Formula & Symmetry & Theory & Atomic volume [Å³ per atom] & observed \\
\hline
Ga2B2Sb3P & Fmm2 & GGA-PBE & 21.5 & - \\
Ga2SeS & R3m & PET-OMAD-S+D3(BJ) (machine-learned potential) & 21.5 & - \\
CsRbPdCl$_6$ & No. 216 & PET-OMAD-S+D3(BJ) (machine-learned potential) & 25.6 & - \\
ordered Co$_2$As$_{0.75}$P$_{0.25}$ & No. 6 & PET-OMat-S (machine-learned potential) & 11.8 & - \\
tetragonal barium metatitanate & - & GGA-PBE & 13.3 & volume 12.81 Å³/atom (298 K, diffraction) \\
Ag8SO3 & F-43m & SevenNet-l3i5+D3(BJ) (machine-learned potential) & 20.3 & - \\
ordered Mg$_{0.5}$Cd$_{0.25}$Zn$_{0.25}$O & No. 8 & GGA-PBE & 13.3 & - \\
hexagonal close-packed strontium & - & GGA-PBEsol & 52.3 & Sr (Fm-3m): volume 56.32 Å³/atom (diffraction) \\
NiFe & Cccm & EAM (force field) & 10.6 & NiFe (P4/mmm): volume 11.49 Å³/atom (diffraction) \\
ordered Ba$_{0.5}$Sr$_{0.5}$Hf$_{0.5}$Zr$_{0.5}$O$_3$ & No. 10 & r²SCAN & 14.3 & - \\
ordered Ba$_{0.5}$Sr$_{0.5}$TiO$_3$ & No. 123 & rigid-ion Morse (force field) & 12.4 & - \\
EuAl2Ga2 & I4/mmm & PET-OMat-S (machine-learned potential) & 20.4 & - \\
InAlSe$_3$ & No. 9 & RPBE+D3 & 27.4 & - \\
beta-tritin tetranitride & - & GGA-PBE & 17.2 & - \\
SnGeO4 & Pmmm & MACE-MPA-0 (machine-learned potential) & 11.2 & - \\
wurtzite boron monophosphide & No. 186 & MACE-MPA-0 (machine-learned potential) & 11.8 & BP (F-43m): volume 11.68 Å³/atom (diffraction) \\